First-principles data

| Crystal | Space group | Case | Functional | Volume [A^3/atom] | expt. |
|---|---|---|---|---|---|
| trigonal AlY₂BN₄ | P3m1, No. 156 | at 8 GPa | PET-OMAD-S (machine-learned potential) | 12.4 | - |
| monoclinic ordered CrHf₀.₅Ti₀.₅N₂ | P2/m, No. 10 | - | PET-OMat-S (machine-learned potential) | 9.7 | - |
| orthorhombic InNi₂Sb | Pmma, No. 51 | +1% strain applied along the [001] axis | PET-OMat-S (machine-learned potential) | 17.5 | - |
| WMoGeSi3 | Amm2 | -1.5% uniaxial strain along [010] | PBE | 13.9 | - |
| tetragonal AlZr | P4/mmm, No. 123 | - | r2SCAN | 19.2 | - |
| TiSi | Cmmm | - | r2SCAN | 14.4 | - |
| La2Ti2O7 | Cmc21 | -1.2% uniaxial strain along [010] | PBEsol | 12.4 | unstrained La2Ti2O7 (P21): volume 12.65 Å³/atom (diffraction) |
| monoclinic ordered Sn₀.₂₅Ge₀.₂₅Si₀.₅O₂ | C2, No. 5 | +1.6% strain applied along the [100] axis | SevenNet-0 (machine-learned potential) | 16.5 | - |